Within HSE06, NiTaSrAs<sub>2</sub> in F222 is found to have an average DOS within approximately ±0.4 eV of the Fermi level of 0.497 states/eV per atom, a Hill-averaged shear modulus G<sub>H</sub> of 27.71 GPa, a VRH Young's modulus of 74.27 GPa, a single-crystal elastic constant C11 of 132.3 GPa, a single-crystal elastic constant C12 of 66.77 GPa and a single-crystal elastic constant C13 of 51.57 GPa.
Nd2Cu2Cd in Cmmm was studied in PBEsol, where its net magnetic moment μ equals 1.48 μB per atom.
Within r2SCAN, a neutral Ni-site vacancy in Al<sub>4</sub>NiPt<sub>3</sub> in P4/mmm (calculated in a cell of 32 atoms) is found to have an average DOS within approximately ±0.4 eV of the Fermi level of 0.365 states/eV per atom.
Within optB88-vdW, PdVNb<sub>6</sub>(100) in I4/mmm (11.4 Å thick) is found to have an average DOS within approximately ±0.2 eV of the Fermi level of 1.145 states/eV per atom.
Within optB88-vdW, CaAsP in Pm is found to have a volume of 22.1 Å³/atom.
Ba<sub>4</sub>Pd<sub>8</sub>As<sub>4</sub>Bi<sub>3</sub>Sb in Amm2 was studied in r2SCAN, where its density ρ equals 8.536 g/cm3, its mean NN distance equals 2.828 angstrom, its lattice parameter a equals 6.656 angstrom, its b-axis length equals 6.644 angstrom, its cell length c equals 21.55 angstrom and its mean separation ⟨d⟩ between antimony and its 6 closest neighbors equals 2.814 angstrom.
Within revTPSS, a neutral Br-site vacancy in ordered AlSCl<sub>0.5</sub>Br<sub>0.5</sub> in Cm (pure-element reservoirs, 36-atom supercell) (remark: doubtful: it includes the strain energy of another functional's geometry) is found to have a defect formation energy of 2.87 eV.
A neutral Y vacancy (site 1 of 2) in La3Y2LuO9 in P3m1 (30-atom cell, from the pure elements) was studied in r2SCAN, where its defect formation energy equals 12.30 eV.
Y replacing Ca in Ga<sub>3</sub>Pd<sub>2</sub>Ca in P6/mmm (sublattice concentration 1/6) was studied in BEEF-vdW (remark: doubtful: it includes the strain energy of another functional's geometry), where its substitution energy equals -0.50 eV.
Within r2SCAN, a neutral As vacancy (site 1 of 2) in B3N2As in P3m1 (48-atom cell) is found to have an average DOS within approximately ±0.4 eV of the Fermi level of 0.069 states/eV per atom.
Experimentally, Li3SbNi2O6 (C2/m) has an ordered moment of 1.62 μB (for Ni, at a low temperature, by neutron diffraction, on a powder). Within PBEsol, Li<sub>3</sub>SbNi<sub>2</sub>O<sub>6</sub> in C2/m is found to have a largest on-site spin moment of 1.545 μ_B.
Within HSE06+D3, Sn2CdHgSe4 in Pm is found to have a SnHgSe<sub>2</sub>–SnCdSe<sub>2</sub> mixing energy (R3m endmembers as reference) of 0.408 meV per atom.
Nb<sub>2</sub>PtTe<sub>6</sub> in C2/m was studied in vdW-DF-C09, where its E<sub>f</sub> equals -0.33 eV per atom.
A neutral Mg interstitial in SnGaMg<sub>14</sub> in P-6m2 (pure-element reservoirs, 32-atom supercell) was studied in MACE-MPA-0 (machine-learned potential) (remark: doubtful: a label or description may not fit the structure that was computed), where its defect formation energy equals 1.30 eV.
Within r2SCAN+D3(BJ), a 2D sheet of CoNbTe<sub>2</sub> in P3m1 (1-layer) is found to have a mean NN distance of 2.496 angstrom, a z<sub>max</sub> − z<sub>min</sub> of the atomic positions of 3.679 angstrom and a lattice parameter a of 3.993 angstrom.
VCrTlI<sub>6</sub>(11-20) in P312 (10.6 Å thick) was studied in PBEsol, where its mean NN distance equals 2.744 angstrom, its film thickness measured between the outermost atomic centers equals 10.45 angstrom and its shortest interatomic distance equals 2.635 angstrom.
Within PBEsol, a neutral interstitial H atom in cadmium gallium oxide in P-42m (pure-element reservoirs, 28-atom supercell) (remark: doubtful) is found to have a defect formation energy of -0.14 eV.
The (111) surface of CoPt3 in Pm-3m (4.4 Å film) was studied in r2SCAN (remark: doubtful), where its γ<sub>surf</sub> equals 1.80 J/m^2.
La substituting for Y in Mg7Y3Ru in P63/mmc (1 in 12) was studied in PBEsol, where its average DOS within approximately ±0.4 eV of the Fermi level equals 0.663 states/eV per atom.
Within MACE-MPA-0 (machine-learned potential), Ta5CdS12 in P31m (middle pair) (remark: doubtful: it includes the strain energy of another functional's geometry) is found to have a pair interaction energy (negative = attractive) of 0.026 eV.
Within LDA, AgRhTe<sub>4</sub> in P2/m is found to have an average DOS within approximately ±0.4 eV of the Fermi level of 0.391 states/eV per atom.
A neutral Ag-site vacancy (site 1 of 2) in BiAg<sub>6</sub>Mg in P-6m2 (calculated in a cell of 24 atoms) was studied in r2SCAN, where its avg. 1NN radial relaxation around the defect (+ outward, − inward) equals -0.022 angstrom and its maximum host-atom displacement Δr<sub>max</sub> equals 0.312 angstrom.
Within PBEsol+DMFT, NiCu4Ag2Zn in P4/mmm is found to have a theoretical bandgap of 0.00 eV.
Ta replacing Ti in Pt<sub>9</sub>Ti<sub>2</sub>Zr in P4/mmm (sublattice concentration 1/4) was studied in WC (remark: doubtful: the average over energy may be far from the value at the Fermi level itself, and can even change the other way), where its average DOS within approximately ±0.4 eV of the Fermi level equals 0.800 states/eV per atom.
A neutral S vacancy (site 1 of 2) in Y8C3NS4 in R-3m (32-atom cell, from the pure elements) was studied in HSE06 (remark: doubtful: it includes the strain energy of another functional's geometry), where its defect formation energy equals 4.93 eV.
Within PBEsol, the (10-10) surface of Hf3Ir3GaGe2 in P-62m (22.5 Å film) is found to have a work function of 4.14 eV.
Within r2SCAN, FeMn<sub>2</sub>(001) in C2/c (5.9 Å thick) (remark: doubtful) is found to have a mean NN distance of 2.352 angstrom, a film thickness measured between the outermost atomic centers of 3.811 angstrom and a shortest interatomic distance of 2.345 angstrom.
A 2D sheet of SnCu<sub>2</sub>Cl<sub>6</sub> in R3 (1-layer) was studied in r2SCAN+D3(BJ), where its E<sub>f</sub> equals -0.87 eV per atom.
Pt<sub>5</sub>Pd<sub>3</sub>Zr<sub>4</sub>Mg<sub>4</sub> in Cm was studied in PBEsol, where its volume equals 17.5 Å³/atom.
Within r2SCAN+D3(BJ), a neutral N-site vacancy (next to 3 In, 2 Sc and 1 Y) in In<sub>2</sub>ScYN<sub>4</sub> in P2/m (calculated in a cell of 32 atoms) is found to have a theoretical largest gap near E<sub>F</sub> of 1.085 eV and a theoretical highest occupied to lowest unoccupied eigenvalue gap of 0.000 eV.
A thin (10-10)-oriented layer of Ga<sub>5</sub>Ba (~8 Å thick, outermost Ga replaced by Pt) was studied in PBEsol, where its mean NN distance equals 2.561 angstrom, its z<sub>max</sub> − z<sub>min</sub> of the atomic positions equals 6.039 angstrom and its first-neighbor distance from a substitutional site to the film's host atoms equals 2.368 angstrom.
Within SevenNet-l3i5 (machine-learned potential), a neutral Ir interstitial in CuIrLa<sub>2</sub>Mg<sub>4</sub> in Amm2 (pure-element reservoirs, 24-atom supercell) is found to have a defect formation energy of -0.39 eV.